C6H3ClN2O4 (P212121): theory against experiment

### Volume
| source | value | notes |
|---|---|---|
| r2SCAN+rVV10 | 11.55 Å³/atom | calculated |
| expt. | 12.14 Å³/atom | 150 K, diffraction |